With PET-MAD-S 1.6+D3(BJ) (machine-learned potential), we obtain for tetragonal LaAg₂O₄ (I4₁/a) (biaxially strained by -1.5% in the (001) plane) an energy relative to the unstrained cell of 3.238 meV/atom and a mean in-plane stress, positive in tension of -2.595 GPa. With PBEsol+DMFT, we obtain for cubic MgMnCoPt (F4̄3m) a largest lasting moment of a d shell in the paramagnet of 3.621 μB and a largest instantaneous moment of a d shell of 3.760 μB. Calculations on trigonal RbCuGaF₆ (P312) with SevenNet-l3i5 (machine-learned potential) (remark: without LO-TO splitting) yield a highest zone-center phonon frequency of 472 cm⁻¹. Calculations on cubic Ni₂AuAl (F4̄3m) with r2SCAN meta-GGA yield a calculated band gap of 0.00 eV. With DFT (PBEsol), we obtain for γ-trigermanium tetranitride (-2.4% equibiaxial strain in (110), other strain components zero) a calculated band gap of 2.00 eV. Measurements on C2H4O2 (Pna21) find a = 13.151, b = 3.923, c = 5.762 Å (40 K, X-ray diffraction, on the paper's own axes). With rVV10, we obtain for C2H4O2 (Pna21) a lattice constant a of 12.98 Å, a lattice constant b of 3.824 Å, a lattice constant c of 5.764 Å, a density of 1.394 g/cm³ and a mean distance to the nearest neighbour of 1.114 Å. With DFT (PBEsol), we obtain for cubic Tl₂SbBi (F4̄3m) a calculated band gap of 0.00 eV. Calculations on triclinic HgInBr₄ (P1̄) (fixed HgGaBr₄ cell) with rev-vdW-DF2 yield a mean electron effective mass of 0.72 electron masses. Experiment gives FeBr3 (R-3) at ambient pressure an ordered moment of 4.9 μB (single crystal, for Fe, 4.8 K, single-crystal neutron diffraction). With LAK, we obtain for FeBr3 (R-3) (at 1 GPa) a largest spin moment on one atom of 3.930 μB. Calculations on monoclinic Mg₃HgSSe₃ (Pm) with HSE06 hybrid DFT yield a calculated band gap of 2.26 eV. Calculations on MgCdCo2Ni2In2 (P-4m2) (at 4 GPa) with DFT (PBEsol) yield a lattice constant a of 4.265 Å, a lattice constant c of 6.103 Å, a density of 8.998 g/cm³, a mean distance to the nearest neighbour of 2.614 Å, a shortest distance from Ni to its first shell of neighbours of 2.606 Å and a longest distance from Ni to its first shell of neighbours of 2.638 Å. With PET-OMat-S (machine-learned potential), we obtain for monoclinic SrLaZn₂Si₂ (C2/m) a transverse speed of sound in a polycrystal of 3.065 km/s and an elastic Debye temperature of 352.7 K. Calculations on tetragonal Cr₂Mn₃Al (P4/mmm) with DFT (PBEsol) yield a density of states within about 0.2 eV of the Fermi level of 0.707 states/eV per atom. With HSE06 hybrid DFT, we obtain for trigonal LiCaLuF₆ (P3) (uniaxial ε_[11̄00] = +1.6%, ε_⊥ = 0) a calculated band gap of 10.13 eV. In the lab, SrMoO4 (I41/a) at ambient pressure shows a volume of 14.71 Å³/atom (diffraction). Calculations on tetragonal SrMoO₄ (strontium molybdate(VI)) (I4₁/a) (at 16 gigapascals) with HSE06 hybrid DFT yield a volume of 12.6 Å³ per atom. With PET-MAD-S 1.6 (machine-learned potential), we obtain for tetragonal ordered Zr₂Zn₀.₅Cd₀.₅ (P4/nmm) a shear modulus (Hill average) of 26.51 GPa, a Young's modulus (Hill average) of 71.72 GPa, an elastic constant C11 of 115.0 GPa, an elastic constant C12 of 42.54 GPa, an elastic constant C13 of 80.55 GPa and an elastic constant C33 of 115.7 GPa. Calculations on tetragonal Pt₂NiAl₃ (P4̄m2) (at 12 gigapascals) with PET-OMat-S (machine-learned potential) yield a volume of 15.6 Å³ per atom. Calculations on monoclinic MgMnMo₂O₈ (P2) (biaxially strained by +0.5% in the (010) plane) with HSE06 hybrid DFT yield a largest spin moment on one atom of 4.545 μB, an energy relative to the unstrained cell of 0.355 meV/atom and a mean in-plane stress, positive in tension of 1.295 GPa. With BEEF-vdW, we obtain for cubic NaPbRhH₆ (F4̄3m) a shear modulus (Hill average) of 14.67 GPa, a Young's modulus (Hill average) of 39.01 GPa, an elastic constant C11 of 65.09 GPa, an elastic constant C12 of 24.60 GPa and an elastic constant C44 of 11.80 GPa. With DFT-LDA, we obtain for trigonal Ti₃W₃Al₂C₄ (P3m1) a density of states within about 0.4 eV of the Fermi level of 0.371 states/eV per atom. Calculations on monoclinic SbGa₃Se₄Te₂ (Cm) (+1.6% [100] uniaxial strain) with DFT (PBEsol) yield a mean electron effective mass of 0.46 electron masses. Calculations on orthorhombic Mg₂PtO₄ (Cmmm) with HSE06 hybrid DFT yield a calculated smallest direct gap of 3.772 eV and a hole mass (harmonic mean over directions) of 1.565 m_e. Calculations on BaMg2LaFe (Imma) (Imma order) with PET-OMat-S (machine-learned potential) yield a shear modulus (Hill average) of 18.83 GPa, a Young's modulus (Hill average) of 47.53 GPa, a highest zone-centre vibration of the computed cell of 240.8 cm⁻¹, an energy relative to the P4/mmm order of 70.34 meV/atom, a Poisson's ratio (Hill average) of 0.262 and a longitudinal speed of sound in a polycrystal of 3.640 km/s. Calculations on hexagonal Sc₅Sb₃S (P6₃/mcm) with SCAN+rVV10 yield a density of states within about 0.4 eV of the Fermi level of 0.672 states/eV per atom. When YIr2Si2 (P4/nmm) is measured, the volume is 16.12 Å³/atom (293 K, diffraction). Calculations on YIr2Si2 (P4/nmm) with r2SCAN meta-GGA yield a volume of 16.6 Å³ per atom. With SOGGA, we obtain for B3Al5As3Bi5 (R3m) (remark: doubtful: it includes the strain energy of another functional's geometry) a formation energy of 0.39 eV per atom. Calculations on tetragonal Sc₂CoAl (P4/mmm) with r2SCAN meta-GGA yield a density of states within about 0.2 eV of the Fermi level of 0.459 states/eV per atom, a mean Fermi velocity of 4.246 10⁵ m/s, a spin polarisation near the Fermi level of 12.18 %, a shear modulus (Hill average) of 48.85 GPa, a Young's modulus (Hill average) of 123.1 GPa and an elastic constant C11 of 139.1 GPa. With r2SCAN meta-GGA, we obtain for tetragonal Ag₂MnSnS₄ (I4̄) a shear modulus (Hill average) of 14.10 GPa, a Young's modulus (Hill average) of 39.13 GPa, a largest spin moment on one atom of 4.312 μB, a Poisson's ratio (Hill average) of 0.387, a longitudinal speed of sound in a polycrystal of 4.100 km/s and a transverse speed of sound in a polycrystal of 1.760 km/s. Calculations on orthorhombic FePdB₂ (Imma) (fixed FeNiB₂ cell) with DFT (PBEsol) yield a density of states within about 0.2 eV of the Fermi level of 0.443 states/eV per atom, a spin polarisation near the Fermi level of -31.36 % and a largest spin moment on one atom of 0.673 μB. Calculations on V6Cr5Zn (Immm) with DFT (PBEsol) (remark: without LO-TO splitting) yield a highest zone-center phonon frequency of 334 cm⁻¹. With DFT (PBEsol), we obtain for rhombohedral RaSiCl₆ (R3̄) a calculated smallest direct gap of 3.320 eV. With EAM (force field), we obtain for TaTi3 (I4/mmm) an elastic constant C44 of 63.82 GPa and a Poisson's ratio (Hill average) of 0.412.